DFT results

According to DFT-r2SCAN, Co2RhPd2 (space group #139) has an atomic volume of 13.4 Å3/atom.
Experiment gives PbO (P4/nmm) a volume of 19.83 Å³/atom (295 K, diffraction). At the HSE06+D3 level, PbO (space group #130) shows an atomic volume of 21.6 Å3/atom.
At the DFT-r2SCAN level, ordered Na0.5Li0.5La2CoO6 (space group #148) shows an atomic volume of 11.6 Å3/atom.
According to r2SCAN+rVV10, Ta11Se2S3 (space group #12) has an atomic volume of 17.6 Å3/atom.
At the DFT-r2SCAN level, BaPbScTaO6 (space group #160) shows an atomic volume of 13.9 Å3/atom.
According to DFT-r2SCAN, NiCu7 (space group #225) has an atomic volume of 11.3 Å3/atom.
According to r2SCAN+rVV10, InAsSe3 (space group #36) has an atomic volume of 24.8 Å3/atom.
According to DFT-r2SCAN, LiIr2O4 (space group #10) has an atomic volume of 11.3 Å3/atom.
At the DFT-r2SCAN level, Mo2GeCAs (space group #156) shows an atomic volume of 14.8 Å3/atom.
At the DFT-r2SCAN level, MnN (space group #167) shows an atomic volume of 13.1 Å3/atom.
In the lab, LiSbO3 (Pnna) shows a volume of 10.78 Å³/atom (diffraction). According to r2SCAN+rVV10, LiSbO3 (space group R3c) has an atomic volume of 10.2 Å3/atom.
At the r2SCAN+rVV10 level, La3RuSbSiO2Br (space group #129) shows an atomic volume of 21.5 Å3/atom.
According to r2SCAN+rVV10, Li2NiGe (space group #216) has an atomic volume of 11.9 Å3/atom.
Experiment gives HfSi (Pnma) a volume of 16.97 Å³/atom (diffraction). According to DFT-r2SCAN, HfSi (space group I41/amd) has an atomic volume of 16.9 Å3/atom.
According to DFT-r2SCAN, CuMg14AlO16 (space group #47) has an atomic volume of 9.3 Å3/atom.
According to DFT-HSE06, CrVO3 (space group R-3) has an atomic volume of 9.8 Å3/atom.
According to r2SCAN+rVV10, Cu3ZnTi24Se48I (space group #6) has an atomic volume of 24.1 Å3/atom.
According to r2SCAN+rVV10, ZnSc2Se4 spinel has an atomic volume of 23.5 Å3/atom.
As measured, KCrO2 (R-3m) has a volume of 11.97 Å³/atom (diffraction). According to r2SCAN+U, KCrO2 (space group R-3m) has an atomic volume of 12.0 Å3/atom.
At the r2SCAN0 level, Er8AuAl7O24 (space group #2) shows an atomic volume of 10.2 Å3/atom.
At the DFT-r2SCAN level, ordered Sc2Se2.5S0.5 (space group #12) shows an atomic volume of 23.8 Å3/atom.
According to DFT-r2SCAN, Sr4GeTe2 (space group #122) has an atomic volume of 34.5 Å3/atom.
At the r2SCAN+rVV10 level, BiAlO3 (space group I4/m) shows an atomic volume of 12.5 Å3/atom.
At the DFT-r2SCAN level, La2NSeF (space group #11) shows an atomic volume of 22.1 Å3/atom.